Computed values

1. GaIn5S6, atomically thin sheet, constrained to the In5GaSe6 lattice: PBEsol theoretical bandgap energy 1.17 eV
2. α-sodium aluminum dioxide: PBE (remark: doubtful) hole effective mass mh* harmonically averaged over directions 2.298 m_0
3. Al2AsSb (P-4m2), +2% [110] uniaxial strain, lateral dimensions fixed: PBE lowest q = 0 optical phonon frequency ν_opt (minus sign if imaginary) 82.38 1/cm
4. Al3GaO6 (Cm), +1.5% biaxial strain in the (010) plane: PBE ΔE vs. the undeformed cell 5.342 meV atom⁻¹, average of the two in-plane principal stresses (tension taken as positive) 5.598 GPa
5. hexagonal molybdenum(IV) telluride, under uniaxial strain of +2.4% in the [1-100] direction: rVV10 theoretical bandgap energy 0.63 eV; vs experimental value: unstrained MoTe2 (2H, P63/mmc): band gap = 0.88 eV (300 K, infrared measurement at ambient conditions)
6. scandium(III) nitride (P63mc), constrained to the InN lattice: LDA theoretical direct gap Eg,dir 2.799 eV; vs experimental value: unstrained ScN (rock-salt, Fm-3m): smallest direct gap = 2.1 eV
7. ReMoSe4, sheet: r2SCAN E_vac − EF 4.42 eV
8. red copper oxide (Pn-3m), (110) plane strained biaxially by +1.2%: rigid-ion Morse (force field) ΔE vs. the undeformed cell 0.856 meV atom⁻¹, average of the two in-plane principal stresses (tension taken as positive) 0.910 GPa
9. GeSb2S4, sheet: r2SCAN (remark: doubtful) valence band maximum below the vacuum level 6.24 eV
10. GeSi3 (Imm2), (010) plane strained biaxially by +1.5%: LDA average volume per atom 20.8 Å3/atom
11. In3As2Sb (P3m1), -0.75% uniaxial strain along [11-20]: revPBE theoretical bandgap energy 0.00 eV
12. Nb2CSi (Pmmn), at 3 GPa: PBEsol density of electronic states g(E) within roughly 0.2 eV on either side of the Fermi level 0.603 states/eV per atom
13. cubic tricesium antimonide, (110) plane strained biaxially by +1.6%: PBE+D3(BJ) ΔE vs. the undeformed cell 1.910 meV atom⁻¹, average of the two in-plane principal stresses (tension taken as positive) 0.376 GPa
14. CsI6PtRb (F-43m), (111) plane strained biaxially by -2.4%: r2SCAN electron effective mass 0.35 m_0
15. CsCl-type AlCo: r2SCAN+SOC density of electronic states g(E) within roughly 0.2 eV on either side of the Fermi level 0.357 states/eV per atom
16. AsIn2P (Ama2): GFN1-xTB (tight binding) polycrystalline shear modulus in the Voigt-Reuss-Hill approximation 19.11 GPa, VRH Young's modulus 51.83 GPa, highest phonon frequency at q = 0 for the cell used in the calculation 337.1 1/cm, total-energy difference E − E(ordered I-42d) 2.503 meV atom⁻¹
17. 4H-SiC (P63mc), started as P63mc: non-SCC DFTB (tight binding) relative total energy (R3m phase taken as zero) 2.32 meV atom⁻¹
18. C4Hf3Ta (R-3m): PBE theoretical bandgap energy 0.00 eV
19. Cd3S2Se (P3m1), (0001) plane strained biaxially by -1.5%: PET-OMAD-S (machine-learned potential) ΔE vs. the undeformed cell 3.178 meV atom⁻¹, average of the two in-plane principal stresses (tension taken as positive) -1.335 GPa
20. Sr3Ni2Ge4O14 (C2): PBE+U largest local magnetic moment (spin contribution) 1.830 Bohr magnetons
21. La2O6PbSn (R-3): PBE theoretical bandgap energy 2.43 eV
22. Ru2Co2PtSi10 (R3m): r2SCAN density of electronic states g(E) within roughly 0.4 eV on either side of the Fermi level 0.331 states/eV per atom
23. MoN2Ti (P3m1): r2SCAN (remark: doubtful: it includes the strain energy of another functional's geometry) E_f -1.11 eV/atom
24. C2TaZr (P4/mmm): PBE theoretical bandgap energy 0.00 eV